Rh2YB2C (space group I4/mmm), at 10 GPa | r2SCAN+SOC | density of states N(E) averaged over approximately E_F ± 0.2 eV 0.310 states/eV per atom
Al2AgNi6 (space group Fmmm) | r2SCAN | density of states N(E) averaged over approximately E_F ± 0.2 eV 0.800 states/eV per atom
Ag2Pt5V (space group I4/mmm) | HSE06 | density of states N(E) averaged over approximately E_F ± 0.2 eV 0.640 states/eV per atom
Bi3S4 (space group R-3m), -1.6% (0001) biaxial strain | rVV10 | density of states N(E) averaged over approximately E_F ± 0.2 eV 0.370 states/eV per atom | average in-plane stress (σ_xx + σ_yy)/2 (tensile > 0) -1.167 GPa
SnHfS2Te2 (space group P-3m1), -2% (0001) biaxial strain | r2SCAN-L | density of states N(E) averaged over approximately E_F ± 0.2 eV 0.201 states/eV per atom
PbCoLa (space group P4/nmm) | WC | density of states N(E) averaged over approximately E_F ± 0.2 eV 0.981 states/eV per atom | spin polarisation near the Fermi level -10.01 % | largest local magnetic moment (spin contribution) 0.884 Bohr magnetons
TaRuFeIn (space group F-43m) | PBEsol | density of states N(E) averaged over approximately E_F ± 0.2 eV 0.229 states/eV per atom | ⟨v_F⟩ 2.228 10⁵ m/s | G_VRH 109.1 GPa | E_VRH 282.9 GPa | C11 362.7 GPa | C12 166.0 GPa
Ga3AlNAs3 (space group R3m) | vdW-DF-cx | density of states N(E) averaged over approximately E_F ± 0.2 eV 0.075 states/eV per atom
Al6Cu3Ru (space group P3m1) | PBEsol | density of states N(E) averaged over approximately E_F ± 0.2 eV 0.205 states/eV per atom | G_VRH 80.03 GPa | E_VRH 197.6 GPa | C11 229.0 GPa | C12 83.84 GPa | C13 50.58 GPa
ZnNi6Mn (space group P-6m2) | WC | density of states N(E) averaged over approximately E_F ± 0.2 eV 0.982 states/eV per atom | spin polarisation near the Fermi level -37.16 % | largest local magnetic moment (spin contribution) 3.089 Bohr magnetons
SnLa3O2 (space group I4/mmm) | HSE12 | density of states N(E) averaged over approximately E_F ± 0.2 eV 0.233 states/eV per atom
L12 Fe3Ge, uniaxial strain ε = -2% along [001] | r2SCAN | density of states N(E) averaged over approximately E_F ± 0.2 eV 0.393 states/eV per atom | ⟨v_F⟩ 5.265 10⁵ m/s | spin polarisation near the Fermi level 8.65 % | largest local magnetic moment (spin contribution) 2.728 Bohr magnetons [observed: unstrained Fe3Ge (Pm-3m): ordered moment = 2.2 μB (for Fe, by magnetisation measurements)]
W3Ta (space group Immm), (100) biaxial strain, ε_∥ = +3%, ε_⊥ = 0 | EV93 | density of states N(E) averaged over approximately E_F ± 0.2 eV 0.405 states/eV per atom | ⟨v_F⟩ 6.644 10⁵ m/s
GaCu2Sc2 (space group P4/mbm) | r2SCAN (remark: doubtful: the k-mesh, or the interpolation on it, may be too coarse) | density of states N(E) averaged over approximately E_F ± 0.2 eV 0.674 states/eV per atom
Pb4Au3SrBaAs (space group Pmm2), in the unit cell of BaSrAu3Al4As | r2SCAN (remark: doubtful) | density of states N(E) averaged over approximately E_F ± 0.2 eV 0.302 states/eV per atom
Zr8V (space group I4/mmm) | v2-sregTM | density of states N(E) averaged over approximately E_F ± 0.2 eV 1.617 states/eV per atom
Sc4ZrZn5 (space group P4/mmm) | r2SCAN+D3(BJ) | density of states N(E) averaged over approximately E_F ± 0.2 eV 0.766 states/eV per atom
AsCu3 (space group Pm-3m) | HSE06 | density of states N(E) averaged over approximately E_F ± 0.2 eV 0.221 states/eV per atom
NbNa2Br4I2 (space group I4/mmm) | r2SCAN | density of states N(E) averaged over approximately E_F ± 0.2 eV 0.899 states/eV per atom
PtPd2CoTe6 (space group R-3) | r2SCAN+rVV10 | density of states N(E) averaged over approximately E_F ± 0.2 eV 0.458 states/eV per atom
ordered Mo0.5W0.5Ge2 (space group Cmmm), at 8 GPa | PBEsol | density of states N(E) averaged over approximately E_F ± 0.2 eV 0.237 states/eV per atom
ordered SnAs0.75P0.25 (space group Pm-3m) | r2SCAN+SOC (remark: doubtful) | density of states N(E) averaged over approximately E_F ± 0.2 eV 0.258 states/eV per atom
AlPtW2Mo3Ti (space group Pm) | HSE06 | density of states N(E) averaged over approximately E_F ± 0.2 eV 0.635 states/eV per atom
Rh3Zn2Sb (space group P-3m1), -2.4% uniaxial strain along [11-20], other dimensions held | LDA | density of states N(E) averaged over approximately E_F ± 0.2 eV 0.536 states/eV per atom | uniaxial stress (tension positive) -7.826 GPa